DFT results

Sr$_2$SnS$_4$ (Ama2, No. 40), -2.4% equibiaxial strain in (010); HSE06@PBE; calculated lowest direct bandgap: 3.594 eV
zinc-blende InP, uniaxial strain ∥ [110]: -0.75%; optB88-vdW (remark: without LO-TO splitting); highest optical phonon frequency at Γ: 288 cm^-1; vs expt.: InP (F-43m): highest zone-centre phonon 304 cm⁻¹ (at room temperature, by Raman scattering, on a single crystal)
MgMn$_2$Se$_4$ (Fd$\bar{3}$m, No. 227); LDA (VWN); largest local spin magnetic moment μ$_{spin}$: 2.178 Bohr magnetons
GeSSe, sheet; PBEsol (remark: doubtful); valence band maximum below the vacuum level: 5.92 eV
Na$_2$Mg$_2$SiSe (Pmm2, No. 25); SevenNet-l3i5 (machine-learned potential); wavenumber of the lowest-lying optical phonon at the Brillouin zone centre (negative if imaginary): -46.07 cm^-1
Sr$_2$Mn$_2$O$_5$ (P4/mmm, No. 123), ferromagnetic (100) sheets with alternating magnetization; PBE; net magnetic moment μ: 0.00 μB/atom
WMo2Te6 (P3m1); rev-vdW-DF2; formation energy from the elements: -0.18 eV per atom
CeRu2Si2 (I4/mmm), -0.5% biaxial strain in the (001) plane; SevenNet-0 (machine-learned potential); wavenumber of the lowest-lying optical phonon at the Brillouin zone centre (negative if imaginary): 80.73 cm^-1
Cd$_3$MnS$_4$ (Pmm2, No. 25); r2SCAN; electron effective mass m*: 0.21 mₑ
CaWO$_3$ (Pm$\bar{3}$m, No. 221), at a pressure of 4 GPa; PBEsol; density of states within about 0.2 eV of the Fermi energy: 0.312 states/eV per atom
InAlGa3Sb5 (Pm); PBEsol; minimum first-shell coordination distance d$_{min}$ of Sb: 2.644 Å; maximum first-shell Sb–neighbour separation r$_{max}$: 2.809 Å
GeSc$_2$Te$_4$ (R$\bar{3}$m, No. 166); r2SCAN+rVV10; density of states within about 0.2 eV of the Fermi energy: 0.745 states/eV per atom